## SnTiBa2O6 in P4/mmm
DFT-HSE06 results
volume: 13.3 Å³ per atom

## Ce2CoNiN in P4/mmm
MACE-MPA-0 (machine-learned potential) results
volume: 17.2 Å³ per atom

## Ag5CuAs2S8 in C2, 0.5 GPa
DFT-PBEsol results
volume: 20.9 Å³ per atom

## Co2RuW2Si4 in P3m1
DFT-PBEsol results
volume: 14.3 Å³ per atom

## Cd3Zn2STe4 in R3m
PET-OMAD-S (machine-learned potential) results
volume: 29.8 Å³ per atom

## Ba2SeH2 in I4/mmm, [100] axis strained uniaxially by -0.8%
DFT-PBEsol results
volume: 23.0 Å³ per atom

## CdAu3 in I4/mmm, [110] axis strained uniaxially by -2%
DFT-PBEsol results
volume: 17.4 Å³ per atom
experimental value: unstrained CdAu3 (P4/mmm): volume 17.46 Å³/atom (diffraction)

## ordered Nb0.5Ta1.5C in C2/m, -1.5% (001) biaxial strain
MACE-MPA-0 (machine-learned potential) results
volume: 13.6 Å³ per atom

## Cu4RuTa in F-43m
SevenNet-0 (machine-learned potential) results
volume: 12.9 Å³ per atom

## LaIr2GaSi in I4mm
DFT-r2SCAN results
volume: 18.3 Å³ per atom

## TeF6 (tellurium(VI) fluoride) in Im-3m, 6 GPa
rev-vdW-DF2 results
volume: 15.4 Å³ per atom

## Sn2Cu3Co3 in Pm
DFT-PBEsol results
volume: 12.8 Å³ per atom

## VNiO4 in C2/m, [010] axis strained uniaxially by +3%
DFT-r2SCAN results
volume: 11.0 Å³ per atom

## Sr2Ba2Se3Te in I4/mmm
PET-MAD-S 1.6+D3(BJ) (machine-learned potential) results
volume: 35.0 Å³ per atom

## Ag3Ni2Y3 in P-62m
DFT-r2SCAN results
volume: 20.3 Å³ per atom

## In4Cu in Im-3m
DFT (LDA) results
volume: 22.8 Å³ per atom

## ordered Sn0.25Ge0.125Si0.625 in Cmm2
DFT (LDA) results
volume: 22.8 Å³ per atom

## KIrS2 in P-3m1
DFT (LDA) results
volume: 19.3 Å³ per atom

## Ti4TaC5 in I4/m
GFN1-xTB (tight binding) results
volume: 9.3 Å³ per atom

## ordered NiGe1.5Si0.5 in Aem2
DFT-PBEsol results
volume: 14.2 Å³ per atom

## ordered WS0.5Se1.5 in C2/m
rev-vdW-DF2 results
volume: 20.0 Å³ per atom

## Ni7W in Fm-3m
DFT-PBEsol results
volume: 11.0 Å³ per atom

## NiPdSi2 in P2_1/m, 6 GPa
vdW-DF2 results
volume: 14.3 Å³ per atom

## PdMn in P4/mmm, 3 GPa
DFT-PBEsol results
remark: not the ground state
volume: 14.2 Å³ per atom
experimental value: PdMn (P4/mmm) at ambient pressure: volume 14.84 Å³/atom (diffraction)